First-principles data

## (31-42)-oriented B3Ba3InO9 surface (R-3, no. 148), top layer Ba (out of Ba3B3O3), then O, a half layer of O, a half layer of O, Ba2B3O3 (out of Ba3B3O3) and 3 O, from the bulk band edges
r2SCAN results
VBM depth below vacuum: 5.31 eV

## (01-12)-oriented NaO6Sr3Ta surface (R-3c, no. 167), top layer a half layer of NaSr, then O, from the bulk band edges
r2SCAN results
VBM depth below vacuum: 3.22 eV

## (001)-oriented wurtzite-derived N4WZn3 surface, top layer 3 N, then Zn3W, from the bulk band edges
r2SCAN results
VBM depth below vacuum: 6.58 eV

## cubic K2SnBr6 (Fm-3m), (110) surface, ending in half a plane of Br over K2SnBr2, from the bulk band edges
HSE06 results
VBM depth below vacuum: 7.45 eV

## (010)-oriented CuO8V3 surface (P-1, no. 2), top layer VO, then O, from the bulk band edges
r2SCAN results
VBM depth below vacuum: 6.35 eV

## (201)-oriented orthorhombic lanthanum disulphide surface, top layer S, then S and 2 S, from the bulk band edges
r2SCAN results
VBM depth below vacuum: 4.83 eV

## (11-1)-oriented F6HfV surface (C2/m, no. 12), top layer a half layer of F, then F, HfVF2, F, 2 F and F, from the bulk band edges
r2SCAN+U results
VBM depth below vacuum: 5.33 eV

## (100)-oriented bismuth copper selenium oxide surface (P4/nmm, no. 129), top layer BiCuOSe, then BiCuOSe, from the bulk band edges
r2SCAN results
VBM depth below vacuum: 4.25 eV

## (010)-oriented Br3CsCu2 surface (Cmcm, no. 63), top layer a half layer of Cu, then 2 Br, from the bulk band edges
r2SCAN+rVV10 results
VBM depth below vacuum: 5.15 eV

## thortveitite-type Ca2As2O7 (C2/m), (001) surface, ending in half a plane of Ca over 2 O, from the bulk band edges
HSE06 results
VBM depth below vacuum: 8.72 eV

## (102)-oriented BeCu2SiTe4 surface (I-42m, no. 121), top layer BeCu2SiTe4, then BeCu2SiTe4, from the bulk band edges
r2SCAN+rVV10 results
VBM depth below vacuum: 4.76 eV

## (01-1)-oriented zinc ultraphosphate surface (P-1, no. 2), top layer O (out of 3 O), then 2 O (out of 3 O) and O, from the bulk band edges
HSE06 results
VBM depth below vacuum: 10.44 eV

## (001)-oriented CaMn2P2 surface (I4/mmm, no. 139), top layer a half layer of Ca, then P, from the bulk band edges
HSE06 results
VBM depth below vacuum: 2.25 eV

## (11-1)-oriented silver lanthanum double tungstate surface (C2/m, no. 12), top layer O, then O, from the bulk band edges
HSE06 results
VBM depth below vacuum: 8.43 eV

## (110)-oriented antifluorite dirubidium sulfide surface (Fm-3m, no. 225), top layer a half layer of Rb2S, then Rb2S, from the bulk band edges
r2SCAN+rVV10 results
VBM depth below vacuum: 3.60 eV

## C10H18O4Sn2 (P-1), (100) surface, ending in H (out of H3C2O2) over H2C (out of H3C), H, C, Sn, 2 H, H (out of H3C), H4O, C, H3C, H2C2O2 (out of H3C2O2) and C, from the bulk band edges
r2SCAN+rVV10 results
VBM depth below vacuum: 5.12 eV

## (100)-oriented spinel tritin tetranitride surface, top layer a half layer of Sn, then 2 N, from the bulk band edges
HSE06 results
VBM depth below vacuum: 6.20 eV
measured: Sn3N4 (Fd-3m): ionisation energy = 5.9 eV (film)

## (100)-oriented lead chloride hydroxide surface (Pnma, no. 62), top layer PbH, then O, from the bulk band edges
HSE06 results
VBM depth below vacuum: 6.04 eV

## (101)-oriented Al2GeSe surface (I-42d, no. 122), top layer a half layer of Al, then Se, from the bulk band edges
r2SCAN results
VBM depth below vacuum: 5.08 eV

## (101)-oriented Gd5O12Y3 surface (I2_12_12_1, no. 24), top layer YO3, then 2 Gd, from the bulk band edges
HSE06 results
VBM depth below vacuum: 5.63 eV

## (0001)-oriented Ca9O2Sn3 surface (P-3m1, no. 164), top layer Ca3Sn, then O, Ca3Sn and O, from the bulk band edges
HSE06 results
VBM depth below vacuum: 3.84 eV

## (001)-oriented O12Sr4Ti3Zr surface (P4/mmm, no. 123), top layer TiO2, then SrO and ZrO2, from the bulk band edges
r2SCAN results
VBM depth below vacuum: 6.37 eV

## 15R-ZnS (R3m), (10-14) surface, ending in Zn over Zn and S, from the bulk band edges
r2SCAN results
VBM depth below vacuum: 5.81 eV
measured: ZnS (phase not stated): ionisation energy = 7.5 eV (photothreshold)

## (010)-oriented TiO(SO4)·H2O surface (P2_12_12_1, no. 19), top layer O, then Ti, O, O, O, OSH2, O, O, OSH2, O, O, O, Ti, O, O, Ti, O, O, O and OSH2, from the bulk band edges
r2SCAN results
VBM depth below vacuum: 8.93 eV

## (10-14)-oriented Mn2O14Sb3Y3 surface (R-3m, no. 166), top layer a half layer of O, then 3 O, from the bulk band edges
r2SCAN+U results
VBM depth below vacuum: 5.72 eV

## (01-1)-oriented H7N2O12P3Zn4 surface (P-1, no. 2), top layer H (out of H2O), then O, HO (out of H2O) and N, from the bulk band edges
HSE06 results
VBM depth below vacuum: 7.72 eV

## (210)-oriented CdTe4Zn3 surface (P-43m, no. 215), top layer a half layer of Zn, then Te, from the bulk band edges
HSE06 results
VBM depth below vacuum: 5.71 eV

## (0001)-oriented ilmenite-type zinc tin trioxide surface, top layer Zn, then 3 O, from the bulk band edges
r2SCAN results
VBM depth below vacuum: 7.02 eV

## (10-10)-oriented F6MgSnZn surface (P312, no. 149), top layer Zn, then 2 F, from the bulk band edges
HSE06 results
VBM depth below vacuum: 7.05 eV

## (011)-oriented LaO7TaY2 surface (Cmcm, no. 63), top layer O, then 2 O, from the bulk band edges
r2SCAN results
VBM depth below vacuum: 6.33 eV

## BaCaCrF7 (P2/c), (001) surface, ending in 3 F over Ba, from the bulk band edges
HSE06 results
VBM depth below vacuum: 7.29 eV

## Ag2PtF6 (R-3), (01-12) surface, ending in F over Ag, from the bulk band edges
HSE06 results
VBM depth below vacuum: 9.06 eV